How well do first-principles methods describe λ-MnO2?

### Highest zone-center phonon (calculated without LO-TO splitting)
| source | value | notes |
|---|---|---|
| r2SCAN+U | 645 cm⁻¹ | calculated |
| experiment | 640 cm⁻¹ | lambda, delithiated spinel, powder, ex situ Raman mapping |

### Curie-Weiss temperature
| source | value | notes |
|---|---|---|
| r2SCAN+U | 93 K | calculated |
| experiment | -104 K | λ (spinel type), Li removed by acid leaching |

### Lattice constant a
| source | value | notes |
|---|---|---|
| GGA-PBE | 8.132 Å | calculated |
| GGA-PBEsol | 8.02 Å | calculated |
| experiment | 8.036 Å | high-temperature cubic |
| experiment | 8.03 Å | λ, powder, X-ray diffraction |
| experiment | 8.029 Å | spinel (λ) |
| experiment | 8.041 Å | λ (spinel type), Li removed by acid leaching |